Simulation summary

* Ti₂Ta₂Mo (P1̄): optPBE-vdW DOS within ~0.4 eV of E_F 1.308 states/eV per atom
* Mg₅CdPt₄Au₂ (I4/mmm): HSE06 DOS within ~0.4 eV of E_F 0.214 states/eV per atom
* Ta2Si (I4/mcm): GGA-PBEsol DOS within ~0.4 eV of E_F 0.599 states/eV per atom
* C16 Zr₂Ni (I4/mcm): HSE06 DOS within ~0.4 eV of E_F 0.748 states/eV per atom, frequency of the highest optical mode at Γ in the computed cell 204.6 cm-1
* Sn3ZrS7Te (P3m1): r²SCAN+D3(BJ) DOS within ~0.4 eV of E_F 0.140 states/eV per atom
* Mo₂Ru₂CoIrSi₆ (Fmm2): r²SCAN DOS within ~0.4 eV of E_F 0.423 states/eV per atom, frequency of the highest optical mode at Γ in the computed cell 382.1 cm-1, mixing enthalpy with respect to Pmm2 MoRuCoSi₃ and Pmm2 MoRuIrSi₃ -0.719 meV atom⁻¹
* LiIrNiGa (Imm2): GGA-PBEsol DOS within ~0.4 eV of E_F 0.378 states/eV per atom, frequency of the highest optical mode at Γ in the computed cell 480.9 cm-1
* Ba₂Y₂LiAg₃ (I4mm): r²SCAN+SOC DOS within ~0.4 eV of E_F 0.837 states/eV per atom, mixing enthalpy with respect to P4/mmm BaYAg₂ and P4/mmm BaYLi₂ -10.28 meV atom⁻¹
* HfZr₂S₂Se₂Te₂ (Cm): rVV10 DOS within ~0.4 eV of E_F 0.228 states/eV per atom, Hill-averaged shear modulus G_H 19.60 GPa, E_Hill 48.33 GPa, frequency of the highest optical mode at Γ in the computed cell 301.9 cm-1, mixing enthalpy with respect to C2/m Hf₃S₂Se₂Te₂ and C2/m Zr₃S₂Se₂Te₂ -3.371 meV atom⁻¹, Poisson's ratio from the Hill-averaged bulk and shear moduli 0.233
* TaNbWC₃ (Fmm2): BEEF-vdW DOS within ~0.4 eV of E_F 0.406 states/eV per atom
* TiV2C2 (C2/m): HSE12s DOS within ~0.4 eV of E_F 0.301 states/eV per atom, frequency of the highest optical mode at Γ in the computed cell 751.2 cm-1
* Ca₂Sn₃As (Cm): HSE06 DOS within ~0.4 eV of E_F 0.328 states/eV per atom, mixing enthalpy with respect to Cmcm CaSn₂ and Cmcm CaAs₂ -4.060 meV atom⁻¹
* Sc3Ni6ZnIn2 (Immm): GGA-PBEsol (remark: doubtful: the average over energy may be far from the value at the Fermi level itself, and can even change the other way) DOS within ~0.4 eV of E_F 0.668 states/eV per atom
* Ti₅S₄ (I4/m): r²SCAN DOS within ~0.4 eV of E_F 0.723 states/eV per atom
* Hf₂Ti₃NbN₆ (P3̄m1): WC DOS within ~0.4 eV of E_F 0.410 states/eV per atom
* TiNbTa₄C₆ (C2/m): LDA DOS within ~0.4 eV of E_F 0.322 states/eV per atom
* In4PAsSb2 (Cm): TM DOS within ~0.4 eV of E_F 0.061 states/eV per atom
* Lu₁₀PN (P2/m): HSE06 DOS within ~0.4 eV of E_F 0.862 states/eV per atom
* Sr₂Ag₈ZnHg (P6̄m2): LDA DOS within ~0.4 eV of E_F 0.377 states/eV per atom
* Y₃Zr₃SbAs₅ (Cm): HSE12 DOS within ~0.4 eV of E_F 0.338 states/eV per atom, mixing enthalpy with respect to R3̄m YZrSb₂ and R3̄m YZrAs₂ 16.02 meV atom⁻¹
* Sc₄HfTiIn₆ (I4/mmm): r²SCAN (remark: doubtful: two programs disagree under PBEsol) DOS within ~0.4 eV of E_F 0.580 states/eV per atom, highest spin moment of any atom 0.934 μB
* AlB2-type ZrB₂: r²SCAN DOS within ~0.4 eV of E_F 0.105 states/eV per atom, Hill-averaged shear modulus G_H 239.4 GPa, E_Hill 541.0 GPa, single-crystal elastic constant C11 580.6 GPa, single-crystal elastic constant C12 54.01 GPa, single-crystal elastic constant C13 120.5 GPa [lab value: shear modulus 221.2 GPa, Young's modulus 500 GPa (ceramic, 298 K), C11 568 GPa (hexagonal), C12 56.9 GPa (single crystal, 300 K), C13 121 GPa (hexagonal)]
* ordered Ba₂Zn₀.₅Cd₀.₅ (P2/m): r²SCAN DOS within ~0.4 eV of E_F 0.949 states/eV per atom, frequency of the highest optical mode at Γ in the computed cell 93.54 cm-1, mixing enthalpy with respect to I4/mmm Ba₂Zn and I4/mmm Ba₂Cd 6.080 meV atom⁻¹
* BaMn2Sb2O (P4/mmm), on the lattice of BaMn2As2O: LDA DOS within ~0.4 eV of E_F 0.707 states/eV per atom, highest spin moment of any atom 2.736 μB